First-principles data

Ga₂AsBi [P4̄m2] / PBEsol / volume: 22.0 Å³/atom
calcium fluoride [Pnnm] / PET-OMAD-S (machine-learned potential) / volume: 15.7 Å³/atom; vs observed: CaF2 (Fm-3m): volume 13.59 Å³/atom (298 K, diffraction)
cobalt aluminide [Pnma] / SevenNet-l3i5 (machine-learned potential) / volume: 12.2 Å³/atom
As₄S₃Te₃ [C2/m] / r2SCAN+rVV10 / volume: 24.9 Å³/atom
Si₂GeP₄ [P2₁/m] / PBE / volume: 22.7 Å³/atom
Sr2RuPbO6 [P4/mmm] / PBEsol / volume: 13.8 Å³/atom
Ga₃AlN₄ [Cm], +2.4% uniaxial strain parallel to [001] / GFN1-xTB (tight binding) / volume: 13.0 Å³/atom
VGeSi [F222] / PET-OMat-S (machine-learned potential) / volume: 13.8 Å³/atom
HfNiSi₂ [Pmm2] / PET-MAD-S 1.6 (machine-learned potential) / volume: 14.8 Å³/atom
AuCu₅I₆ [P3m1], biaxial ε_∥ = -2%, (112̄0) plane / MACE-MPA-0 (machine-learned potential) / volume: 28.6 Å³/atom
strontium hafnate [Cmcm], +1% uniaxial strain parallel to [100] / PBE / volume: 14.0 Å³/atom
C₇Sn [Cm] / PBEsol / volume: 10.3 Å³/atom